DFT results

| Formula | Space group | System | observed | Functional | Remark | Result |
|---|---|---|---|---|---|---|
| Hf2TiRuN4 | Pmmm, No. 47 | P = 6 GPa | - | LDA | - | DOS within ~0.2 eV of E_F 0.468 states/eV per atom |
| ordered Al0.75In0.25P | P-43m, No. 215 | under uniaxial strain of +0.5% in the [001] direction | - | PBE+D3(BJ) | - | strain-induced change in total energy 0.131 meV per atom; applied uniaxial stress (σ > 0 for tension) 0.383 GPa |
| BaPbTi2O6 | R3m, No. 160 | - | - | PBE | - | volume per atom 13.2 Å3/atom |
| TiSi4C5 | R3m | at 6 GPa | - | GFN1-xTB (tight binding) | - | average electron effective mass 2.19 m₀ |
| Rb2Cr2Al2O7 | P-3m1, No. 164 | - | - | r2SCAN | - | magnetic moment 0.00 μ_B/atom |
| BiF5 | P63/mmc | - | BiF5 (I4/m): volume = 15.26 Å³/atom (diffraction) | optB88-vdW | - | volume per atom 16.1 Å3/atom |
| hcp Ir | - | biaxial ε_∥ = -3%, (11-20) plane | - | WC | doubtful | average electron speed at the Fermi level 4.996 10⁵ m/s |
| AuIn3 | P63/mmc | - | - | PET-OMat-S (machine-learned potential) | - | volume per atom 25.7 Å3/atom |
| cubic perovskite SrFeO3 | - | - | ordered moment = 2.7 μB (cubic perovskite, for Fe, 77 K, stoichiometric, helical order) | PBE | - | DOS within ~0.2 eV of E_F 0.214 states/eV per atom; spin polarisation near the Fermi level -20.96 %; highest spin magnetic moment among all atomic sites 2.883 μ_B |
| PbTiTa2Se8 | Cm, No. 8 | biaxial ε_∥ = +0.8%, (001) plane | - | PBEsol | - | strain-induced change in total energy 0.952 meV per atom; half-trace of the in-plane stress tensor (compression negative) 0.810 GPa |
| Ga2NSb | P3m1 | - | - | LAK | - | DOS within ~0.2 eV of E_F 0.229 states/eV per atom |
| Co2NiCu | Cm, No. 8 | - | - | BLYP | - | DOS within ~0.2 eV of E_F 1.069 states/eV per atom; average electron speed at the Fermi level 2.565 10⁵ m/s; spin polarisation near the Fermi level -70.09 %; highest spin magnetic moment among all atomic sites 1.593 μ_B |
| La3LuO4Cl4 | I4mm, No. 107 | - | - | HSE06@PBE | - | calculated lowest direct bandgap 6.557 eV |
| Ba2RhVO6 | Fm-3m | - | - | PBE+U | - | volume per atom 12.8 Å3/atom |
| Ga3Al2P2As3 | R3m, No. 160 | - | - | MACE-MPA-0 (machine-learned potential) | - | ΔH_f -0.45 eV per atom |
| Ga5AlN6 | Cm, No. 8 | biaxial ε_∥ = +1.5%, (001) plane | - | GFN1-xTB (tight binding) | - | strain-induced change in total energy 3.081 meV per atom; half-trace of the in-plane stress tensor (compression negative) 2.511 GPa |
| ordered SnSe0.5Te0.5 | P4/mmm, No. 123 | P = 1.5 GPa | - | PBEsol | - | incompressibility 57 GPa |
| Ni3Cu3Sn2 | Pm, No. 6 | - | - | MACE-MPA-0 (machine-learned potential) | - | shear modulus (VRH average) 48.05 GPa; polycrystalline Young's modulus (Hill) 128.5 GPa |
| SrCaTi2O6 | Cmmm, No. 65 | biaxial ε_∥ = +1%, (001) plane | - | r2SCAN | - | strain-induced change in total energy 2.345 meV per atom; half-trace of the in-plane stress tensor (compression negative) 3.186 GPa |
| Ga6SbAs5 | P3m1 | - | - | GFN1-xTB (tight binding) | - | minimum optical phonon frequency ω_min at the Γ point (imaginary modes negative) 24.70 cm⁻¹ |
| ordered Si0.5Ge0.5 | P6_3/mmc, No. 194 | - | - | PBE | - | volume per atom 18.5 Å3/atom |
| Heusler MnNi2Ge | - | P = 7.5 GPa | - | PBEsol | - | DOS within ~0.2 eV of E_F 0.671 states/eV per atom; average electron speed at the Fermi level 3.950 10⁵ m/s; spin polarisation near the Fermi level -26.26 %; highest spin magnetic moment among all atomic sites 3.122 μ_B |
| ordered Cd0.8Hg0.2Se | Cm, No. 8 | - | - | Stillinger-Weber (force field) | - | minimum optical phonon frequency ω_min at the Γ point (imaginary modes negative) 59.86 cm⁻¹ |
| Zr2P2ClBr | - | two-dimensional crystal | - | optB88-vdW | doubtful: the gap is so narrow that the bands may be crossed or inverted | calculated lowest direct bandgap 0.876 eV |
| SnGeSSe | - | two-dimensional crystal | - | PW91 | - | ionisation energy 4.63 eV |
| cubic perovskite CsSnBr3 | - | biaxial ε_∥ = -1.2%, (111) plane | - | HSE06 | - | calculated bandgap 0.51 eV |
| CuCo2 | C2/m, No. 12 | - | - | PBEsol | - | Cu-site bond length averaged over the 12 nearest neighbours 2.488 Å |
| 4H-Ag | P6_3/mmc, No. 194 | initially P63/mmc | volume = 18.04 Å³/atom (diffraction) | LDA | - | volume per atom 16.3 Å3/atom |
| half-Heusler YPtBi | - | under uniaxial strain of +1.6% in the [001] direction, other dimensions fixed | - | LDA | - | strain-induced change in total energy 3.239 meV per atom; applied uniaxial stress (σ > 0 for tension) 2.644 GPa |
| Cr2F5 | C2/c | - | volume = 12.85 Å³/atom (diffraction) | MACE-MPA-0 (machine-learned potential) | - | volume per atom 13.5 Å3/atom |
| ordered Sn0.5Si0.5O2 | F-43m, No. 216 | - | - | r2SCAN+D3(BJ)-ATM | - | volume per atom 22.1 Å3/atom |
| In2BP3 | P3m1, No. 156 | - | - | PBEsol | - | density 4.481 g/cc; mean NN distance 2.258 Å; a 3.839 Å; lattice constant c 9.678 Å; B-site bond length averaged over the 4 nearest neighbours 2.202 Å |